Computed values

P₄Se₅ in Pna2₁ was studied in r2SCAN+D4, where its net spin moment equals 0.00 μ_B/atom.
Within r2SCAN+DMFT at 600 K with a fixed double counting, Zr₂Fe₃Ge in P6₃/mmc is found to have a share of the density of states projected onto magnetic ions at the poorer gap edge in dynamical mean-field theory (0 if there is no gap or a wide band sets it) of 0.00 %.
The (001) surface of Co4Pt3 in I4/mmm was studied in r2SCAN, where its vacuum work function equals 5.27 eV.
Ba3FeO5 in Pnma was studied in HSE06, where its largest site-resolved magnetic moment equals 2.92 Bohr magnetons, its spontaneous magnetization equals 0.00 T and its energy of the lowest non-ferromagnetic order relative to the ferromagnetic state equals -3 meV per magnetic atom.
Within r2SCAN+rVV10, AlGeTe₃ in P3̄1m is found to have an atomic volume of 29.9 Å3/atom.
Cd4TeSe2S in I-42m was studied in r2SCAN+rVV10, where its atomic volume equals 28.9 Å3/atom.
Within r2SCAN, ordered CaSiAs₀.₅P₁.₅ in C2 is found to have an atomic volume of 22.3 Å3/atom.
Within HSE06, with r2SCAN's spin-orbit correction, Cd4BeTe5 in I-4 is found to have a calculated band-gap energy (Eg) in the PV cell of 1.72 eV.
Within r2SCAN, Ag2MgGeTe4 in I-4 is found to have an atomic volume of 31.9 Å3/atom.
NH4Fe(SO4)2 in R3 was studied in the RPA on the spins' coupling (on r2SCAN+U's orbitals) (remark: too small to rank the orders), where its E_AFM − EFM (RPA) equals -2 meV per magnetic atom.
Within HSE06 fit to orders, thortveitite-type Mn₂As₂O₇ (transition: Néel) is found to have a mean-field Néel temperature T_N from HSE06 energy mapping of 20 K, a Weiss temperature θ from exchange constants fitted to HSE06 spin-configuration energies of -31 K, a spin-wave bandwidth (HSE06, total-energy mapping) of 2 meV and a spin-wave velocity (HSE06, total-energy mapping) of 1.2 km s⁻¹. Experiment gives Mn2As2O7 (C2/m) a Curie-Weiss temperature of -28 K (by magnetic susceptibility).
YWC₂ in Pnma was studied in r2SCAN, where its ΔHf equals -0.38 eV per atom.
Within r2SCAN, a (100)-oriented AlAsO₄ surface in I4₁md is found to have a surface energy per unit area of 1.05 J/m².
Within PBEsol, SrNi₂GeAs in I4mm is found to have a bulk elastic modulus of 84 GPa.
Within r2SCAN, a (100)-oriented LaCo₉Si₄ surface in I4/mcm is found to have a vacuum work function of 3.61 eV.
Al₂VO₅ in Cmcm was studied in r2SCAN+U, where its ΔHf equals -3.01 eV per atom.
The (301) surface of Y3Au in Pnma was studied in r2SCAN, where its surface energy per unit area equals 1.10 J/m².
IrSbTe in P2₁3 was studied in HSE06+D3, where its calculated Eg^dir equals 1.58 eV, its calculated band gap including spin-orbit coupling equals 1.09 eV, its mass per unit volume equals 11.60 g/cm³ and its E_compound − E_competing phases equals -142 meV per atom. Experimentally, it has a density of 11.2 g/cm³ (pyrite type, 298 K, ordered, X-ray density).
Ti₁₅VO₂₄ in P1 was studied in r2SCAN, where its ΔHf equals -3.14 eV per atom.
Within r2SCAN+rVV10, SeS₇ in C2/c is found to have a net spin moment of 0.00 μ_B/atom.
Within r2SCAN+rVV10, MnGa₂Se₄ in I4̄ is found to have a net spin moment of 0.00 μ_B/atom.
AuSiP in R3m was studied in GW (G0W0@HSE06), where its calculated bandgap energy equals 1.56 eV.
Within r2SCAN+rVV10, La4SbSe3 in I4/mmm is found to have a bulk elastic modulus of 70 GPa.
ScTi₃N₄ in R3̄m was studied in r2SCAN, where its modulus of rigidity equals 196 GPa and its Young's modulus E equals 475 GPa.